Simulation summary

In the lab, Nb (Im-3m) shows a volume of 18.07 Å³/atom (diffraction). We ran r2SCAN on Nb (Fddd) and found that its atomic volume is 18 Å^3/atom.

When Cs1 O2 Rb1 (C2221) is calculated with PBEsol, the mean clamped-ion dielectric constant is 3.127 and the orientationally averaged refractive index in the long-wavelength limit is 1.768.